compound & symmetry & case & theory & volume [Å³/atom] & observed \\
\hline
BiInScO₂ & I4mm & +2.4% (001) biaxial strain & HSE06 & 18.9 & - \\
zirconium monosilicide & Fm3̄m & - & r2SCAN-L & 19.7 & ZrSi (Cmcm): volume = 17.49 Å³/atom (diffraction) \\
KAgC2 & P42/mmc & - & HSE06 & 26.3 & - \\
BAl₃P₃Sb & P3m1 & - & HSE06 & 20.2 & - \\
SnMgP₂ & I4̄2d & +2.4% [110] uniaxial strain & r²SCAN & 25.2 & - \\
NbZr₂N₃ & Immm & - & HSE06 & 11.4 & - \\
PtZrS₃Te & P3m1 & +1% (0001) biaxial strain & LDA & 21.3 & - \\
ordered ScW₀.₅Mo₀.₅ & P4mm & - & PBEsol & 19.0 & - \\
PbLaCsF₆ & P3 & - & r2SCANh & 17.1 & - \\
Rh7Sn & Fm-3m & - & r²SCAN & 14.4 & - \\
ordered BaYAgSTe₀.₅Se₁.₅ & Cm & - & PET-OMAD-S (machine-learned potential) & 25.7 & - \\
MoZnN₂ & P6₃/mmc & - & PET-MAD-S 1.6+D3(BJ) (machine-learned potential) & 9.6 & - \\
mercuric telluride & P4₂/mnm & +1% (001) biaxial strain & PBE0 & 37.5 & unstrained HgTe (F-43m): volume = 33.85 Å³/atom (diffraction) \\
ordered Zn₀.₈Hg₀.₂O & I4/m & - & HSE06 & 10.7 & - \\
fluorite-type Ga₂Pt & - & -1% [001] uniaxial strain & HSE06 & 17.5 & unstrained Ga2Pt (Fm-3m): volume = 17.21 Å³/atom (diffraction) \\
Ir₃VTi₄ & I4/mmm & - & r²SCAN & 14.7 & - \\
ordered Ga₁.₅Al₀.₅NSb & Pmm2 & - & PBEsol & 18.4 & - \\
GaRu₂Sc₃ & P4/mmm & - & r2SCAN+D3(BJ) & 16.8 & - \\
ordered Si₀.₅Sn₀.₅ & P6̄m2 & - & PBEsol & 26.8 & - \\
PbCdF₆ & R3̄ & -1.5% (0001) biaxial strain & LDA & 13.8 & - \\
aluminum nitride & P4₂/mnm & pressure: 12 GPa & PET-OMat-S+D3(BJ) (machine-learned potential) & 10.2 & AlN (P63mc) at ambient pressure: volume = 10.43 Å³/atom (diffraction) \\
Ga₃BNSb₃ & Cm & - & PBEsol & 21.5 & - \\
Cd4ZnS5 & I-4m2 & - & PBEsol & 23.5 & - \\
Al₈CuAgW₂ & P312 & - & MACE-MPA-0 (machine-learned potential) & 15.2 & - \\